Simulation summary

At the GGA-PBE level, a (100)-oriented β-gallium(III) oxide surface (11.8 Å film) shows an electron affinity (EA) of 4.47 eV. Measurements on the (100) surface of Ga2O3 (C2/m) find an electron affinity of 4 eV (single crystal, (100) face, photoemission spectroscopy).
According to GGA-PBEsol, the (11-20) surface of MgZnSSe (P3m1) (7.9 Å film) has an electron affinity (EA) of 3.53 eV.
At the PBEsol+D3(BJ) level, an atomically thin sheet of monoclinic BiSb3Se6 (Cm, No. 8) (1 layer) shows an electron affinity (EA) of 4.79 eV.
At the r²SCAN level, the (001) surface of HfTiO4 (P2/c) (7.7 Å film) shows an electron affinity (EA) of 3.56 eV.
According to PBE+D3(BJ), a (110)-oriented chalcopyrite copper indium diselenide surface (I-42d, No. 122) (6.2 Å film) has an electron affinity (EA) of 4.24 eV. When CuInSe2 (chalcopyrite, I-42d) is measured, the electron affinity is 4.7 eV.
At the LDA level, a (11-20)-oriented trigonal ordered ZnS0.25Se0.5Te0.25 surface (P3m1, No. 156) (6.0 Å film) shows an electron affinity (EA) of 3.56 eV.
According to HSE06@PBE, a (10-11)-oriented rhombohedral carbon surface (R-3, No. 148) (7.1 Å film, hydrogen-capped) has an electron affinity (EA) of 0.83 eV.
According to GGA-PBEsol, a (11-20)-oriented rhombohedral bismuth antimonide surface (R3m, No. 160) (13.3 Å film) has an electron affinity (EA) of 4.25 eV.
At the GGA-PBEsol level, a (010)-oriented monoclinic AgPS3 surface (C2/m, No. 12) (13.5 Å film) shows an electron affinity (EA) of 4.05 eV.
At the LDA level, an atomically thin sheet of Hf2ZrSe2S3Te shows an electron affinity (EA) of 5.27 eV.
According to BLYP, the (0001) surface of β-Si3N4 (P63/m) (7.3 Å film) has an electron affinity (EA) of 3.58 eV. As measured, Si3N4 (amorphous) has an electron affinity of 2.1 eV.
At the GGA-PBEsol level, a (10-10)-oriented trigonal Al6SbP2As3 surface (P31m, No. 157) (12.0 Å film) shows an electron affinity (EA) of 3.91 eV.
According to GGA-PBE, the (0001) surface of InGaO3 (R-3) (9.5 Å film) has an electron affinity (EA) of 4.59 eV.
According to GGA-PBEsol, a (100)-oriented orthorhombic In2BAs3 surface (Imm2, No. 44) (9.8 Å film) has an electron affinity (EA) of 4.16 eV.
According to GGA-PBE, the (110) surface of ZrSiO4 (I41/amd) (4.7 Å film) has an electron affinity (EA) of 3.84 eV.
At the PBE+D3 level, the (001) surface of rock-salt BaSe (Fm-3m) (13.3 Å film) shows an electron affinity (EA) of 2.26 eV. In the lab, BaSe (cubic, Fm-3m) shows an electron affinity of 0.95 eV (298 K).
According to r2SCAN+D4, an atomically thin sheet of hexagonal bismuth telluride iodide (P6_3mc, No. 186) (4 layers) (remark: doubtful) has an electron affinity (EA) of 3.91 eV.
At the LDA level, an atomically thin sheet of rhombohedral ZnSnS2 (R3m, No. 160) (2 layers) (remark: doubtful) shows an electron affinity (EA) of 4.54 eV.
At the HSE06@PBE level, a (100)-oriented orthorhombic ordered GaP0.8Sb0.2 surface (Imm2, No. 44) (6.0 Å film) shows an electron affinity (EA) of 4.63 eV.
At the HSE06@PBE level, the (11-20) surface of Cd2MgSeTe2 (P3m1) (4.5 Å film) shows an electron affinity (EA) of 3.31 eV.
At the vdW-DF-cx level, an atomically thin sheet of monoclinic ordered W0.5Mo0.5S1.5Se0.5 (Pm, No. 6) (2 layers) (remark: doubtful) shows an electron affinity (EA) of 4.36 eV.
At the GGA-PBE level, an atomically thin sheet of ordered In0.5Ga0.5Se0.5Te0.5 (remark: doubtful) shows an electron affinity (EA) of 4.53 eV.
At the GGA-PBE level, a (010)-oriented orthorhombic MgSiSb2 surface (Pna2_1, No. 33) (4.5 Å film) shows an electron affinity (EA) of 4.15 eV.
At the PBE+D3(BJ) level, an atomically thin sheet of trigonal HfSSe (P-3m1, No. 164) (3 layers) shows an electron affinity (EA) of 5.08 eV.